Simulation summary

At the rVV10 level, Mo₃Te₈W [#187] (-3% uniaxial deformation along [112̄0]) shows a total energy per atom referenced to zero strain of 8.684 meV/atom and a uniaxial stress (tension positive) of -3.615 GPa. According to MACE-MPA-0+D3(BJ) (machine-learned potential), ZrSiTe (zirconium silicon telluride) [#129] has a volume per atom of 20.4 Å^3/atom. When ZrSiTe (P4/nmm) is measured, the volume is 21.58 Å³/atom (diffraction). According to PET-OMat-S (machine-learned potential), GeO₄Si [#113] ((001)-plane biaxial strain: -1.2%) has a volume per atom of 8.7 Å^3/atom. According to DFT-PBE, Hf5CN4 [R-3m] has a density of states within about 0.2 eV of the Fermi energy of 0.290 states/eV per atom. According to DFT-r2SCAN, hexagonal manganese arsenide has a density of states within about 0.2 eV of the Fermi energy of 0.450 states/eV per atom, an average v_F of 5.452 10⁵ m/s, a spin polarization near E_F of 9.29 % and a largest single-site spin moment (m_max) of 3.467 Bohr magnetons. Experimentally, it has an ordered moment of 3.3 μB (for Mn, 4 K, neutron diffraction). At the PET-MAD-S 1.6 (machine-learned potential) level, N₃Nb₂Ti [#139] shows a volume per atom of 10.4 Å^3/atom. According to DFT-PBEsol, KLiO [#139] has a Hill shear modulus of 9.85 GPa, an E_Hill of 26.64 GPa, an elastic tensor component C11 of 44.46 GPa, an elastic tensor component C12 of 26.58 GPa and an elastic tensor component C13 of 17.79 GPa. At the PET-OMAD-S (machine-learned potential) level, HfWO5 [Pm] (+2.25% uniaxial strain along [100]) shows a volume per atom of 13.7 Å^3/atom.